niobium gallium carbide MAX phase [#194], +2.4% biaxial strain in the (11-20) plane; r2SCAN; lowest optical phonon at the zone centre (negative if imaginary): 75.54 cm⁻¹
indium(III) antimonide (InSb), +1.5% biaxial strain in the (111) plane; r2SCAN; lowest optical phonon at the zone centre (negative if imaginary): 167.9 cm⁻¹; mean lattice thermal conductivity at 300 K: 14.84 W/(m K); lattice thermal conductivity across the c axis at 300 K: 14.63 W/(m K); lattice thermal conductivity along the c axis at 300 K: 15.25 W/(m K); mean lattice thermal conductivity at 300 K with a single isotope of each element: 14.93 W/(m K); vs measured: unstrained InSb (F-43m): thermal conductivity 0.17 W/(cm K) (273 K); unstrained InSb (sphalerite, F-43m): thermal conductivity 16 W/(m K) (300 K)
TaVIr2 [I-4m2]; r2SCAN; lowest optical phonon at the zone centre (negative if imaginary): 110.6 cm⁻¹
alpha-gallium(III) oxide [#167], +2% biaxial strain in the (10-10) plane; r2SCAN; lowest optical phonon at the zone centre (negative if imaginary): 146.9 cm⁻¹; mean lattice thermal conductivity at 300 K: 11.28 W/(m K); lattice thermal conductivity across the c axis at 300 K: 10.52 W/(m K); lattice thermal conductivity along the c axis at 300 K: 12.80 W/(m K); mean lattice thermal conductivity at 300 K with a single isotope of each element: 11.35 W/(m K); vs measured: unstrained Ga2O3 (β, C2/m): thermal conductivity 21 W/(m K)
Mg2Sc3AlO8 [#166]; PBEsol; lowest optical phonon at the zone centre (negative if imaginary): 132.3 cm⁻¹; mean electronic relative permittivity: 3.846; long-wavelength refractive index (mean over directions): 1.961; birefringence (extraordinary less ordinary index): -0.062
LuYTa2O8 [#3], on the lattice of LaYTa2O8; PBEsol; lowest optical phonon at the zone centre (negative if imaginary): 56.28 cm⁻¹; mean electronic relative permittivity: 4.671; long-wavelength refractive index (mean over directions): 2.161
alpha-TeO2 [P41212], -3% biaxial strain in the (110) plane; r2SCAN+D3(BJ); lowest optical phonon at the zone centre (negative if imaginary): 61.04 cm⁻¹; mean electronic relative permittivity: 5.434; long-wavelength refractive index (mean over directions): 2.331; vs measured: unstrained TeO2 (P41212): refractive index 2.35; unstrained TeO2 (alpha, tetragonal paratellurite, P41212): electronic permittivity 5.38 (single crystal, along c, 300 K, FT-IR reflectance)
MnP-type WP [Pnma], +1% biaxial strain in the (010) plane; HSE06; lowest optical phonon at the zone centre (negative if imaginary): 122.5 cm⁻¹
InGeGaTe3 [#107], +2% biaxial strain in the (100) plane, other dimensions held; r2SCAN; lowest optical phonon at the zone centre (negative if imaginary): -85.64 cm⁻¹
ScRhNiIn [#216]; HSE06; lowest optical phonon at the zone centre (negative if imaginary): 127.7 cm⁻¹
GaAl2P2N [Imm2]; LDA; lowest optical phonon at the zone centre (negative if imaginary): 108.4 cm⁻¹
LaYBi2 [#166], +1% biaxial strain in the (10-10) plane; r2SCAN; lowest optical phonon at the zone centre (negative if imaginary): 80.36 cm⁻¹
La2Ge2Se [#166], +1.5% shear strain between [0001] and [11-20]; PBEsol; lowest optical phonon at the zone centre (negative if imaginary): 92.79 cm⁻¹
RbCa2Cl5 [#71], +1.2% shear strain between [010] and [100]; PBEsol; lowest optical phonon at the zone centre (negative if imaginary): 40.15 cm⁻¹
Ta3Mo2WB6 [#5]; MACE-MPA-0 (machine-learned potential); lowest optical phonon at the zone centre (negative if imaginary): 131.0 cm⁻¹
GaSF [R3m], at 8 GPa; rVV10; lowest optical phonon at the zone centre (negative if imaginary): 125.9 cm⁻¹
ordered Ga0.25Al0.75As [#164]; PBEsol; lowest optical phonon at the zone centre (negative if imaginary): 62.74 cm⁻¹
ordered MgCl1.5Br0.5 [#25]; PET-OMat-S+D3(BJ) (machine-learned potential); lowest optical phonon at the zone centre (negative if imaginary): 43.92 cm⁻¹
Sc3CoPd2 [#123]; PBEsol; lowest optical phonon at the zone centre (negative if imaginary): 78.12 cm⁻¹
Zr3S3Se2Te [P3m1], -1.6% biaxial strain in the (0001) plane; rVV10; lowest optical phonon at the zone centre (negative if imaginary): 22.01 cm⁻¹
Rb4HCl3 [#65], at 4 GPa; PBEsol; lowest optical phonon at the zone centre (negative if imaginary): 26.18 cm⁻¹; mean electronic relative permittivity: 2.697; long-wavelength refractive index (mean over directions): 1.642
Ti3Se [#63]; MACE-MPA-0 (machine-learned potential); lowest optical phonon at the zone centre (negative if imaginary): 92.65 cm⁻¹
Rb2CdF4 [#139]; WC; lowest optical phonon at the zone centre (negative if imaginary): 44.85 cm⁻¹
Mn2CdZnO4 [#121], on the lattice of Mg2CdZnO4; PET-OMat-S (machine-learned potential); lowest optical phonon at the zone centre (negative if imaginary): 82.12 cm⁻¹
CoRh [#38]; MACE-MPA-0 (machine-learned potential); lowest optical phonon at the zone centre (negative if imaginary): 139.3 cm⁻¹
BSH [#11], on the lattice of BSF; r2SCAN+D3(BJ); lowest optical phonon at the zone centre (negative if imaginary): 75.08 cm⁻¹
SrCa3O4 [Pm-3m], +2% biaxial strain in the (001) plane; PBEsol+D3(BJ); lowest optical phonon at the zone centre (negative if imaginary): 138.3 cm⁻¹; mean electronic relative permittivity: 3.867; long-wavelength refractive index (mean over directions): 1.966; birefringence (extraordinary less ordinary index): 0.007
BaCaAu2Bi2 [#164], on the lattice of BaCaAu2Sb2; LDA; lowest optical phonon at the zone centre (negative if imaginary): 30.81 cm⁻¹
Au5AgAl [#123]; PET-OMAD-S (machine-learned potential); lowest optical phonon at the zone centre (negative if imaginary): 57.13 cm⁻¹
GePTe3 [R-3], +1.5% biaxial strain in the (0001) plane; r2SCAN+D3(BJ) (remark: doubtful: it relaxed to a cell whose proportions differ from the given one's by over 8%); lowest optical phonon at the zone centre (negative if imaginary): 34.55 cm⁻¹
CaCuTeF [P4/nmm], -1.5% biaxial strain in the (001) plane; r2SCAN; lowest optical phonon at the zone centre (negative if imaginary): 46.16 cm⁻¹
Ba3Ca2As4 [#12]; r2SCAN; lowest optical phonon at the zone centre (negative if imaginary): 45.68 cm⁻¹